DFT results

formula & space group & case & functional & remark & result & lab value \\
\hline
cubic Nb1 Ru2 Ti1 & Fm-3m & - & LDA & - & electronic density of states near the Fermi level (within about 0.2 eV) 1.083 states/eV per atom; average electron speed at the Fermi level 3.016 10⁵ m/s & - \\
trigonal C2 Pd1 Rb2 & P-3m1 & (11-20) surface, 10.7 Å thin film & LDA & - & ionization potential 2.65 eV & - \\
Al5In3Ga4Te2Se10 & - & sheet & HSE06 & doubtful & ionization potential 6.06 eV & - \\
trigonal Al3 Ga3 N5 P1 & P3m1 & - & SCAN & - & electronic density of states near the Fermi level (within about 0.4 eV) 0.041 states/eV per atom & - \\
monoclinic GST & Cm & (010) surface, 12.0 Å thin film & WC & - & ionization potential 4.55 eV & - \\
Cu2NiSn & Pmmn & (100) surface, 8.6 Å film & PW91 & doubtful: it includes the strain energy of another functional's geometry & surface energy 1.12 J/m² & - \\
Bi1 In2 Sb1 & - & Si at the Bi position (site 2 of 3) in a sheet, 1-in-6 replacement & LDA & doubtful & work function Φ 4.93 eV & - \\
rhombohedral Pd1 Ru1 Si4 & R-3m & - & PET-OMat-S (machine-learned potential) & without LO-TO splitting & highest Γ-point phonon frequency 340 1/cm & - \\
2H-gallium antimonide & - & (11-20) surface, 12.9 Å thin film & HSE06@PBE & - & CBM depth below vacuum 3.71 eV & GaSb (zinc blende, F-43m): electron affinity = 4.06 eV \\
cadmium selenide & - & thin (110)-oriented layer, slab thickness of about 9 Å & PBE & - & CBM depth below vacuum 4.37 eV & - \\
trigonal Mo1 N2 Ta1 & P-3m1 & (10-10) surface, 7.4 Å thin film & PET-OMat-S (machine-learned potential) & - & surface energy 1.94 J/m² & - \\
TiIrSi2 & Pmn21 & (100) surface, 3.9 Å film & PBEsol & - & work function Φ 4.75 eV & - \\
BiSb & R3m & (11-20) surface, 4.4 Å film & PBEsol & - & surface energy 0.32 J/m² & - \\
yttrium phosphate & - & thin (100)-oriented layer, slab thickness of about 10 Å & PBE0@PBE & - & CBM depth below vacuum 1.42 eV & - \\
LaAlH6 & R-3m & (11-20) surface, 9.7 Å film & PBEsol & - & slab thickness between the outermost nuclei 8.757 Å; separation of the closest pair of atoms 1.705 Å & - \\
tetragonal O2 Pb1 Sn1 & P4mm & 2D sheet, 4 layers thick & LDA & doubtful & work function Φ 2.64 eV & - \\
monoclinic Fe3 Mn2 & C2/m & - & LDA & - & average volume per atom 9.8 A^3/atom & - \\
orthorhombic Al1 Ga2 In1 Sb4 & Pmm2 & Te at the Sb position (next to 2 Ga and 2 In), 1-in-16 replacement & PBEsol & - & a-axis lattice constant 4.400 Å; unit-cell parameter b 8.875 Å; c lattice constant 6.261 Å; mean distance between the dopant and its 4 nearest neighbours 2.828 Å; change in cell volume per atom 1.204 % & - \\
Mg3ZnO4 & Pmm2 & neutral O vacancy (site 2 of 4), under +0.75% of biaxial strain in the (010) plane ({0001} on the underlying hexagonal axes), 32-atom cell & HSE06@PBE & - & calculated width of the largest electronic gap close to EF 2.588 eV; calculated E_gap (HOMO-LUMO) 2.588 eV & - \\
tetragonal Al2 Co1 Rh1 & P4/mmm & - & PBE & - & B0 186 GPa & - \\
Ti & Fm-3m & (110) surface, 8.6 Å film & PBEsol & - & surface energy 2.06 J/m² & Ti (phase not stated): mean surface energy = 1.69 J/m² (at melting point) \\
Al2 Ga4 S1 Se5 & - & 2D sheet & PBEsol & - & average distance from each atom to its closest neighbor 2.402 Å; height difference Δz between the highest and lowest atoms 4.879 Å; a-axis lattice constant 6.433 Å; unit-cell parameter b 6.436 Å; average distance from Al to its 4 nearest neighbors 2.428 Å; average distance from Ga to its 4 nearest neighbors 2.466 Å & - \\
hexagonal boron nitride & P-6m2 & Ge at the B position (site 1 of 2), 1-in-18 replacement & LDA & - & net magnetic moment of the simulation cell (spin only) 1 Bohr magnetons; maximum local spin moment 0.101 Bohr magnetons & - \\
palladium & - & - & PBE & - & G_VRH 42.19 GPa; VRH-averaged elastic modulus E 116.8 GPa; stiffness matrix element C11 199.8 GPa; stiffness matrix element C12 153.7 GPa; stiffness matrix element C44 63.18 GPa; polycrystalline Poisson's ratio ν (Hill average) 0.385 & shear modulus = 46.15 GPa (cubic, 298 K), Young's modulus = 113 GPa (fcc), C11 = 227.1 GPa (cubic, single crystal), C12 = 176.1 GPa (fcc), C44 = 71.2 GPa (0 K, low-temperature limit), Poisson's ratio = 0.39 (fcc) \\
tetragonal Ag1 Co3 & I4/mmm & - & r2SCAN & - & electronic density of states near the Fermi level (within about 0.2 eV) 0.715 states/eV per atom; average electron speed at the Fermi level 3.905 10⁵ m/s; degree of spin polarisation around EF -65.82 %; maximum local spin moment 2.003 Bohr magnetons & - \\
rhombohedral Al1 As5 Ga2 In2 & R3m & - & SevenNet-l3i5 (machine-learned potential) & without LO-TO splitting & highest Γ-point phonon frequency 318 1/cm & - \\
rhombohedral Al2 Cu2 Rh1 & R3m & Si at the Al position (next to 6 Al, 3 Cu and 3 Rh), Si doping level: 25% & r2SCAN+rVV10 & - & electronic density of states near the Fermi level (within about 0.4 eV) 0.430 states/eV per atom & - \\
monoclinic Ge1 O6 Si2 & C2 & - & rigid-ion Morse (force field) & - & formation energy referenced to the P3221 phases of SiO₂ and GeO₂ 7.774 meV per atom & - \\
monoclinic silicon carbide & C2/m & (100) surface, 10.0 Å thin film & LDA & doubtful: it includes the strain energy of another functional's geometry & surface energy 1.48 J/m² & SiC (hexagonal, P63mc): mean surface energy = 3 J/m² \\
rhombohedral Al1 In1 S3 & R-3 & - & PBE & - & a-axis lattice constant 6.344 Å; c lattice constant 17.30 Å & - \\
rhombohedral In1 S1 Sb1 Te2 & R3m & 2D sheet, layer count 1 & PBEsol+D3(BJ) & - & calculated smallest direct gap 0.826 eV & - \\
rhombohedral Cd1 Hg1 S5 Zn3 & R3m & - & Stillinger-Weber (force field) & without LO-TO splitting & highest Γ-point phonon frequency 454 1/cm & - \\